Calculations on N2TeZr2 (space group #164) with r²SCAN yield a volume per atom of 16.8 Å^3/atom.

Calculations on VNbO4 (space group Cmm2) with PBEsol yield a volume per atom of 10.8 Å^3/atom.

With PET-MAD-S 1.6 (machine-learned potential), we obtain for Ca3PbCu4As4F4 (space group I4mm) a volume per atom of 17.1 Å^3/atom.

Calculations on Au2Co8ScTi (space group #115) with PBEsol yield a volume per atom of 12.6 Å^3/atom.

With HSE06, we obtain for Ag8Rh (space group #139) a volume per atom of 17.1 Å^3/atom.

With MACE-MPA-0 (machine-learned potential), we obtain for LuN2OTa (space group #69) a volume per atom of 12.3 Å^3/atom.

Calculations on Cu3GeMg4 (space group #12) with r²SCAN yield a volume per atom of 16.0 Å^3/atom.

Experiment gives Au3Cu (Pm-3m) a volume of 15.76 Å³/atom (diffraction). With PBEsol, we obtain for Au3Cu (space group #166) a volume per atom of 15.8 Å^3/atom.